As measured, LiAlO2 (P41212) has a field gradient asymmetry of 0.69 (for Li, by nuclear magnetic resonance, on a single crystal), a quadrupole coupling of 0.115 MHz (for Li, for ⁷Li, by nuclear magnetic resonance, on a single crystal) and a field gradient asymmetry of 0.656 (for Al, by nuclear magnetic resonance, on a single crystal). According to r2SCAN, tetragonal γ-LiAlO2 has an EFG V_zz (Li) of -0.136 ×10²¹ V/m², an asymmetry parameter η of the Li EFG tensor of 0.56, an abs(C_Q) for Li of 0.132 MHz, a position of the highest-frequency peak in the lithium NQR spectrum of 0.069 MHz, an EFG V_zz (Al) of 0.87 ×10²¹ V/m² and an asymmetry parameter η of the Al EFG tensor of 0.69. According to r2SCAN, Rb2CaCu3F12 in #12 has an EFG V_zz (Rb) of -1.14 ×10²¹ V/m², an asymmetry parameter η of the Rb EFG tensor of 0.08, an abs(C_Q) for Rb of 3.67 MHz, a position of the highest-frequency peak in the rubidium NQR spectrum of 1.84 MHz, an EFG V_zz (Ca) of 4.29 ×10²¹ V/m² and an asymmetry parameter η of the Ca EFG tensor of 0.33. At the r²SCAN+rVV10 level, LiTlScBr5 in #15 shows an EFG V_zz (Sc) of 1.34 ×10²¹ V/m², an asymmetry parameter η of the Sc EFG tensor of 0.60, an abs(C_Q) for Sc of 7.11 MHz and a position of the highest-frequency peak in the scandium NQR spectrum of 1.47 MHz. According to r²SCAN+rVV10, BaPtSb in P-6m2 has an EFG V_zz (Ba) of -6.85 ×10²¹ V/m², an asymmetry parameter η of the Ba EFG tensor of 0.00, an abs(C_Q) for Ba of 39.1 MHz, a position of the highest-frequency peak in the barium NQR spectrum of 19.5 MHz, an EFG V_zz (Sb) of -14.0 ×10²¹ V/m² and an asymmetry parameter η of the Sb EFG tensor of 0.00. At the r2SCAN level, CrCoRh in #63 shows an EFG V_zz (Cr) of 0.79 ×10²¹ V/m², an asymmetry parameter η of the Cr EFG tensor of 0.94, an abs(C_Q) for Cr of 2.88 MHz, a position of the highest-frequency peak in the chromium NQR spectrum of 1.64 MHz, an EFG V_zz (Co) of 1.46 ×10²¹ V/m² and an asymmetry parameter η of the Co EFG tensor of 0.32. At the r2SCAN level, HoCu2Ge2 in #139 shows an EFG V_zz (Cu) of -0.85 ×10²¹ V/m², an asymmetry parameter η of the Cu EFG tensor of 0.00, an abs(C_Q) for Cu of 4.54 MHz, a position of the highest-frequency peak in the copper NQR spectrum of 2.27 MHz, an EFG V_zz (Ge) of 5.47 ×10²¹ V/m² and an asymmetry parameter η of the Ge EFG tensor of 0.00. According to r2SCAN, Rh5Pd in P4/mmm has an EFG V_zz (Pd) of 1.98 ×10²¹ V/m², an asymmetry parameter η of the Pd EFG tensor of 0.00, an abs(C_Q) for Pd of 31.6 MHz and a position of the highest-frequency peak in the palladium NQR spectrum of 9.48 MHz. At the r2SCAN level, Y2CoGe4 in #38 shows an EFG V_zz (Co) of -1.63 ×10²¹ V/m², an asymmetry parameter η of the Co EFG tensor of 0.82, an abs(C_Q) for Co of 16.6 MHz and a position of the highest-frequency peak in the cobalt NQR spectrum of 3.30 MHz. According to r2SCAN, SrCaCu10 in Pmmm has an EFG V_zz (Sr) of 6.08 ×10²¹ V/m², an asymmetry parameter η of the Sr EFG tensor of 0.02, an abs(C_Q) for Sr of 44.8 MHz, a position of the highest-frequency peak in the strontium NQR spectrum of 7.47 MHz, an EFG V_zz (Ca) of 2.70 ×10²¹ V/m² and an asymmetry parameter η of the Ca EFG tensor of 0.03. At the r²SCAN+rVV10 level, AgC3N2H6S in #2 shows an EFG V_zz (Ag) of -9.65 ×10²¹ V/m², an asymmetry parameter η of the Ag EFG tensor of 0.80, an EFG V_zz (S) of 20.4 ×10²¹ V/m², an asymmetry parameter η of the S EFG tensor of 0.23, an abs(C_Q) for S of 34.2 MHz and a position of the highest-frequency peak in the sulfur NQR spectrum of 17.3 MHz. At the r2SCAN level, Zr3Ta2C5 in #166 shows an EFG V_zz (Ta) of -5.43 ×10²¹ V/m², an asymmetry parameter η of the Ta EFG tensor of 0.00, an abs(C_Q) for Ta of 416 MHz and a position of the highest-frequency peak in the tantalum NQR spectrum of 89.2 MHz. According to r2SCAN, Sr2InRuO6 in #14 has an EFG V_zz (Sr) of -4.33 ×10²¹ V/m², an asymmetry parameter η of the Sr EFG tensor of 0.64, an abs(C_Q) for Sr of 31.9 MHz, a position of the highest-frequency peak in the strontium NQR spectrum of 5.14 MHz, an EFG V_zz (In) of 0.72 ×10²¹ V/m² and an asymmetry parameter η of the In EFG tensor of 0.51.